Calculated properties

Task: estimate the Stillinger-Weber (force field) result for trigonal Cd<sub>2</sub>Hg<sub>2</sub>SeTe<sub>3</sub> [P3m1, trigonal] (2 + 2 superlattice).
Answer: C<sub>44</sub> 16.63 GPa, highest zone-center phonon frequency of the computed cell 234.8 1/cm, Voigt-Reuss-Hill Poisson ratio ν<sub>VRH</sub> 0.318, speed of sound (longitudinal, polycrystalline) 3.156 km s⁻¹, polycrystalline transverse sound velocity 1.631 km s⁻¹ and Θ<sub>D</sub> (elastic) 170.8 K

Task: estimate the CHGNet 0.3.0 (machine-learned potential) result for wurtzite ZnS [P63mc].
Answer: C<sub>44</sub> 17.75 GPa, Voigt-Reuss-Hill Poisson ratio ν<sub>VRH</sub> 0.348, speed of sound (longitudinal, polycrystalline) 4.939 km s⁻¹, polycrystalline transverse sound velocity 2.385 km s⁻¹ and Θ<sub>D</sub> (elastic) 292.6 K
Measurements on it find a C44 of 28.6 GPa and a Poisson's ratio of 0.31 (single crystal). Measurements on ZnS (F-43m) find a transverse speed of sound of 2.776 km/s (295 K, Voigt-Reuss-Hill average of measured elastic constants). Measurements on ZnS (cubic, F-43m) find a Debye temperature of 330 K. Measurements on ZnS (sphalerite, F-43m) find a longitudinal speed of sound of 5.31 km/s (mean value for mineral).